First-principles data

- NaAuH2O2 (Pm): r2SCAN+D4 density of states N(E) averaged over approximately E<sub>F</sub> ± 0.2 eV 0.097 states/eV per atom
- PbSnBr<sub>4</sub> (P4/nmm): DFT-LDA (remark: doubtful: it includes the strain energy of another functional's geometry) E<sub>form</sub> -0.92 eV atom⁻¹
- PtMg2 (Fm-3m): SCAN (remark: doubtful) mean magnitude of the group velocity on the Fermi surface 9.991 10⁵ m/s
- ZrSn2SiO8 (P3m1): DFT (PBEsol) volumetric mass density 2.605 g/cm³, ⟨d<sub>NN</sub>⟩ 1.793 Å, unit-cell edge length a 5.942 Å, unit-cell edge length c 10.10 Å, average distance from the Zr site to its 4 nearest neighbors 1.921 Å
- LiGa<sub>3</sub> (Pm-3m): DFT-LDA density of states N(E) averaged over approximately E<sub>F</sub> ± 0.2 eV 0.324 states/eV per atom
- Cd<sub>6</sub>SeTe<sub>5</sub> (Cm), on the lattice of Hg6SeTe5: r2SCAN meta-GGA theoretical bandgap 1.07 eV
- Cu<sub>6</sub>Zn (R-3m), +3% biaxial strain in the (0001) plane: DFT (PBE) density of states N(E) averaged over approximately E<sub>F</sub> ± 0.2 eV 0.293 states/eV per atom
- BiTeCl (bismuth telluride chloride) (P6<sub>3</sub>mc): r2SCAN+rVV10 (remark: doubtful: it includes the strain energy of another functional's geometry) E<sub>form</sub> -0.71 eV atom⁻¹; vs experiment: formation enthalpy -165 kJ/mol (give or take 0.023, at 298 K, from vapour pressures)
- Ga5P4As (R3m), at 1 GPa: MACE-MPA-0+D3(BJ) (machine-learned potential) cell volume per atom 20.5 Å3/atom
- B2 IrAl (Pm-3m): DFT (PBE) cell volume per atom 13.7 Å3/atom
- AuCuSn<sub>8</sub> (C222): optB88-vdW E<sub>form</sub> 0.07 eV atom⁻¹
- CsCl-type ScAl: DFT (PBE) polycrystalline Poisson's ratio ν (Hill average) 0.275
- ordered Hf<sub>0.25</sub>Zr<sub>0.25</sub>Ti<sub>0.5</sub>W<sub>2</sub> (P3m1), +2.4% biaxial strain in the (0001) plane, other dimensions held: DFT (PBE) theoretical bandgap 0.00 eV
- ordered MoSe<sub>1.5</sub>Te<sub>0.5</sub> (P3m1): PET-OMAD-S+D3(BJ) (machine-learned potential) (remark: without LO-TO splitting) highest-frequency Γ mode without LO–TO splitting 349 cm-1
- Li<sub>2</sub>BiNbO<sub>6</sub> (R3): MACE-MPA-0 (machine-learned potential) B<sub>0</sub> 100 GPa
- ordered Sn<sub>0.75</sub>Si<sub>0.25</sub>O<sub>2</sub> (R-3): DFT (PBE) reciprocal of the direction-averaged inverse hole effective mass 2.421 m_e, G<sub>Hill</sub> 107.7 GPa, Young's modulus (Voigt–Reuss–Hill average) 276.4 GPa, elastic stiffness c11 384.6 GPa, elastic stiffness c12 157.8 GPa
- α-PbO2-type stannic oxide: DFT (PBEsol) cell volume per atom 11.9 Å3/atom; vs experiment: SnO2 (P42/mnm): volume 11.92 Å³/atom (diffraction)
- ordered InTe<sub>0.125</sub>S<sub>0.125</sub>Se<sub>0.75</sub> (R3m), -2% biaxial strain in the (0001) plane: HSE06@PBE theoretical direct gap E<sub>g</sub>,dir 1.306 eV
- FeB (I41/amd), on the lattice of MoB: rev-vdW-DF2 net spin moment 1.06 μB per atom; vs experiment: FeB (Pnma): net moment 0.55 μB/atom (from magnetic isotherms, on a polycrystal)
- WO<sub>2</sub>Se (P4/mmm): DFT (PBE) E<sub>form</sub> -1.38 eV atom⁻¹
- NbMoN<sub>2</sub> (P3m1), +2.25% shear strain between [1-100] and [0001]: r2SCAN meta-GGA density of states N(E) averaged over approximately E<sub>F</sub> ± 0.2 eV 0.311 states/eV per atom, energy relative to the unstrained structure 3.893 meV per atom, shear stress 5.309 GPa
- Sr<sub>2</sub>AuP (Cmcm): DFT-LDA theoretical bandgap 0.00 eV
- CaF2 (Fm-3m): WC lowest zone-center optical phonon frequency (negative if imaginary) 255.7 cm-1
- ScB2As3 (Cmc21), at 16 GPa: r2SCAN meta-GGA density of states N(E) averaged over approximately E<sub>F</sub> ± 0.4 eV 0.234 states/eV per atom